Computed values

Calculations on VN (P6₃/mmc, No. 194) with PET-OMAD-S (machine-learned potential) yield a V/N of 8.4 A^3/atom. As measured, VN (Fm-3m) has a volume of 8.77 Å³/atom (diffraction).

Calculations on Zn₃CdSeTe₃ (P3m1, No. 156) with r2SCAN yield a m_e* of 0.13 m₀.

Calculations on MnFe (P4/mmm) with SevenNet-0 (machine-learned potential) yield an E_form of 0.03 eV/atom.

Calculations on Cd5S4Se (Cm) (+3% biaxial strain in the (010) plane) with r2SCAN yield a maximum distance from Se to its first-shell neighbors of 2.687 angstrom and a lattice strain perpendicular to the (010) planes of -2.852 %.

With r2SCAN, we obtain for NiCrCu₂O₄ (P2/c, No. 13) a magnetic moment of 0.50 μB/atom.

With PBEsol, we obtain for Ge₄SeS₃ (Pm3̄m, No. 221) an E_form of -0.27 eV/atom.

With PBE, we obtain for MgO (Fm3̄m, No. 225) a G_H of 117.3 GPa, a Hill-averaged Young's modulus of 280.1 GPa, an elastic stiffness constant C11 of 274.6 GPa, an elastic stiffness constant C12 of 91.39 GPa and an elastic stiffness constant C44 of 138.4 GPa. In the lab, MgO (Fm-3m) shows a shear modulus of 131 GPa (periclase, 298 K, isotropic aggregate (VRH)), a Young's modulus of 300 GPa (cubic, polycrystal, 293 K), a C11 of 297.08 GPa (single crystal, 298 K), a C12 of 92 GPa (single crystal) and a C44 of 155 GPa (cubic, single crystal, 298 K).

With SevenNet-0 (machine-learned potential), we obtain for low cristobalite (SiO₂) (-1.5% strain applied along the [001] axis) a V/N of 15.1 A^3/atom. Measurements on unstrained SiO2 (P41212) find a volume of 14.35 Å³/atom (diffraction).

With revPBE, we obtain for Al₃PtNi (P3m1, No. 156) a N(E) within ~0.2 eV of E_F of 0.206 states/eV per atom.

With PBE, we obtain for Ti2VMoSi8 (C222) (+4.5% shear strain between [100] and [001]) a N(E) within ~0.4 eV of E_F of 0.380 states/eV per atom, an E(ε) − E(0) of 10.86 meV per atom and a stress in shear of 5.611 GPa.

With PBEsol, we obtain for NbSiC2 (P3m1) (-0.75% uniaxial strain along [1-100]) an a-axis length of 3.179 angstrom, a unit-cell parameter c of 10.96 angstrom, a density of 4.996 g/cm³, a mean NN distance of 1.958 angstrom, a shortest Nb–X distance (X in the first shell) of 2.014 angstrom and a maximum distance from Nb to its first-shell neighbors of 2.169 angstrom.

Calculations on TaSbO₅ (I4mm, No. 107) (at a pressure of 5 GPa) with PBEsol yield an a-axis length of 5.260 angstrom, a unit-cell parameter c of 8.954 angstrom, a density of 5.130 g/cm³, a mean NN distance of 1.872 angstrom, a shortest O–X distance (X in the first shell) of 1.829 angstrom and a maximum distance from O to its first-shell neighbors of 1.907 angstrom.

With PBE, we obtain for NiAs-type AlAs (P6₃/mmc, No. 194) (at a pressure of 4 GPa) a density of states at the Fermi level of 0.185 states/eV per atom.

With PBE, we obtain for cubic WO₃ (+1% (001) biaxial strain) a lowest Γ-point phonon frequency excluding acoustic modes (imaginary reported as negative) of -326.6 1/cm.

Calculations on InScYN₃ (Imm2, No. 44) (shear strain of +5.4% between the [001] and [100] directions) with PBEsol yield a m_e* of 0.39 m₀.

With PBE, we obtain for Fe3NiB2 (Fmm2) (-3% uniaxial strain along [001]) a N(E) within ~0.2 eV of E_F of 0.716 states/eV per atom, a spin polarisation of the electronic states near the Fermi level of -20.22 % and a maximum site-projected spin moment of 2.038 Bohr magnetons.

With PBEsol, we obtain for NdLaNa₂O₄ (I4̄m2, No. 119) (+1% strain applied along the [110] axis) an a-axis length of 4.751 angstrom, a unit-cell parameter c of 11.00 angstrom, a density of 5.260 g/cm³, a mean NN distance of 2.381 angstrom, a shortest O–X distance (X in the first shell) of 2.347 angstrom and a maximum distance from O to its first-shell neighbors of 2.429 angstrom.

Calculations on Pd₉EuGd₂As₆ (C2/m, No. 12) with PBE+U yield a magnetic moment of 0.40 μB/atom.

Calculations on AuYNa₂I₆ (Fm3̄m, No. 225) with PET-MAD-S 1.6 (machine-learned potential) yield an E_form of -1.12 eV/atom.

Calculations on PtSeTe (P3m1, No. 156) (+1.2% strain applied along the [112̄0] axis) with PBEsol yield a mean strain normal to the load axis of -0.461 %.

With PBE, we obtain for TaLuO₄ (P2/c, No. 13) ((001) in-plane biaxial strain of +3%, no out-of-plane cell relaxation) a mean NN distance of 2.004 angstrom, a shortest Lu–X distance (X in the first shell) of 2.218 angstrom and a maximum distance from Lu to its first-shell neighbors of 2.380 angstrom.

Calculations on NiMnF₄ (Cmmm, No. 65) with PET-OMat-S (machine-learned potential) (remark: without LO-TO splitting) yield a top zone-centre optical mode of 483 1/cm.

With r2SCAN, we obtain for Al₂GaInSe₆ (Cm, No. 8) (+2.4% (001) biaxial strain) a m_e* of 0.27 m₀.

With CHGNet 0.3.0 (machine-learned potential), we obtain for MgPbSeTe (P3m1, No. 156) (at a pressure of 4.5 GPa) a V/N of 30.1 A^3/atom.